Computed values

| Crystal | Space group | System | Theory | V/N [A^3/atom] | expt. |
|---|---|---|---|---|---|
| Pb2SnTiO6 | R3m | - | SevenNet-l3i5 (machine-learned potential) | 13.5 | - |
| IrNi3GeSi3 | Pm | ε_biax = -0.75% in the (001) plane | PET-MAD-S 1.6 (machine-learned potential) | 12.9 | - |
| aluminium phosphate | I-4 | ε_biax = +1% in the (001) plane | DFT-PBEsol | 15.9 | unstrained AlPO4 (I-4): volume = 12.94 Å³/atom (diffraction) |
| CoPtNi2Si4 | Pm | - | DFT-PBEsol | 12.5 | - |
| Sr2HfRuO6 | I4/m | under uniaxial strain of -2.4% in the [110] direction | DFT-PBE | 13.0 | - |
| As2SiO5 | Cmc21 | - | DFT (LDA) | 12.0 | - |
| In2GaAsSb2 | P3m1 | - | DFT (LDA) | 29.7 | - |
| K2PdC2 | P-3m1 | ε_biax = -0.75% in the (10-10) plane | DFT-r2SCAN | 23.6 | - |
| VW2TaO8 | Cmm2 | - | DFT-r2SCAN | 11.0 | - |
| SrBaTi2O6 | P4/mmm | - | DFT-PBE | 12.7 | - |
| InGa2N3 | Cm | ε_biax = +1.5% in the (001) plane | PET-OMat-S (machine-learned potential) | 13.4 | - |
| SnGe | Imm2 | ε_biax = +1.2% in the (100) plane | DFT-PBEsol | 29.0 | - |